Computed values

Q: What does DFT-PBEsol give for GeSiO4 in F-43m (remark: without LO-TO splitting)?
A: The top zone-centre optical mode is 1142 cm⁻¹.

Q: What does DFT-PBE give for cubic perovskite SrSnO3 (remark: without LO-TO splitting)?
A: The top zone-centre optical mode is 633 cm⁻¹.

Q: What does PBE+D3(BJ) give for ZrPCl in P3m1 (+1.2% biaxial strain in the (0001) plane) (remark: without LO-TO splitting)?
A: The top zone-centre optical mode is 349 cm⁻¹.

Q: What does PET-OMAD-S (machine-learned potential) give for InAlSb2 in P3m1 (remark: without LO-TO splitting)?
A: The top zone-centre optical mode is 297 cm⁻¹.

Q: What does DFT-PBEsol give for AlGa2P2As in I-4m2 (remark: without LO-TO splitting)?
A: The top zone-centre optical mode is 430 cm⁻¹.

Task: estimate the SevenNet-l3i5 (machine-learned potential) result for Co2Ir2GeSi3 in Pm (remark: without LO-TO splitting).
Answer: top zone-centre optical mode 400 cm⁻¹

Q: What does DFT-PBE give for Sc5InN6 in P2/m (+1% uniaxial strain along [010]) (remark: without LO-TO splitting)?
A: The top zone-centre optical mode is 618 cm⁻¹.

Q: What does MACE-MPA-0 (machine-learned potential) give for Na3AgO in Pm-3m (-0.8% biaxial strain in the (001) plane) (remark: without LO-TO splitting)?
A: The top zone-centre optical mode is 297 cm⁻¹.

Task: estimate the PET-OMat-S (machine-learned potential) result for TaNbC in P-3m1 (+0.75% biaxial strain in the (11-20) plane) (remark: without LO-TO splitting).
Answer: top zone-centre optical mode 629 cm⁻¹

Q: What does MACE-MPA-0 (machine-learned potential) give for W2MoN3 in P-6m2 (remark: without LO-TO splitting)?
A: The top zone-centre optical mode is 582 cm⁻¹.

Q: What does DFT-PBE give for InAl2P3 in Pmm2 (remark: without LO-TO splitting)?
A: The top zone-centre optical mode is 433 cm⁻¹.

Task: estimate the SevenNet-l3i5+D3(BJ) (machine-learned potential) result for BaAl2TiO6 in R32 (remark: without LO-TO splitting).
Answer: top zone-centre optical mode 794 cm⁻¹

Q: What does PET-OMAD-S (machine-learned potential) give for willemite-II Si3N4 (+2% uniaxial strain along [111], other dimensions held) (remark: without LO-TO splitting)?
A: The top zone-centre optical mode is 893 cm⁻¹.
When unstrained Si3N4 (beta, P63/m) is measured, the highest zone-centre phonon is 1045 cm⁻¹ (ceramic, 300 K, micro-Raman).

Task: estimate the PET-OMAD-S (machine-learned potential) result for Cs2AuInBr6 in Fm-3m (remark: without LO-TO splitting).
Answer: top zone-centre optical mode 162 cm⁻¹

Task: estimate the GFN1-xTB (tight binding) result for CuPt-ordered GaAlAs2 in R3m (-1.5% uniaxial strain along [0001]) (remark: without LO-TO splitting).
Answer: top zone-centre optical mode 331 cm⁻¹

Task: estimate the SevenNet-0 (machine-learned potential) result for CdPbSi2O7 in C2 (remark: without LO-TO splitting).
Answer: top zone-centre optical mode 1012 cm⁻¹

Task: estimate the PET-OMat-S (machine-learned potential) result for GeSi4C5 in I-4m2 (remark: without LO-TO splitting).
Answer: top zone-centre optical mode 892 cm⁻¹

Task: estimate the DFT-PBEsol result for Cd2SSe in P-6m2 (+1.2% biaxial strain in the (0001) plane) (remark: without LO-TO splitting).
Answer: top zone-centre optical mode 207 cm⁻¹

Q: What does DFT (LDA) give for La2RuCoO6 in Fm-3m (remark: without LO-TO splitting)?
A: The top zone-centre optical mode is 674 cm⁻¹.

Q: What does PET-OMAD-S (machine-learned potential) give for Sn2GeSi in P3m1 (remark: without LO-TO splitting)?
A: The top zone-centre optical mode is 326 cm⁻¹.

Task: estimate the DFT-PBE result for K2PtBr4 in P4/mmm (+2.4% biaxial strain in the (001) plane, other dimensions held) (remark: without LO-TO splitting).
Answer: top zone-centre optical mode 218 cm⁻¹
As measured, unstrained K2PtBr4 (P4/mmm) has a highest zone-centre phonon of 232 cm⁻¹ (powder, far-infrared transmission).

Task: estimate the DFT-PBEsol result for Ba2H3NO6 in P-62m (remark: without LO-TO splitting).
Answer: top zone-centre optical mode 3667 cm⁻¹

Q: What does DFT (r2SCAN) give for SnSiGe2 in P-4m2 (+3.6% uniaxial strain along [001]) (remark: without LO-TO splitting)?
A: The top zone-centre optical mode is 380 cm⁻¹.

Task: estimate the DFT (LDA) result for CsCl-type CsAu in Pm-3m (remark: without LO-TO splitting).
Answer: top zone-centre optical mode 68 cm⁻¹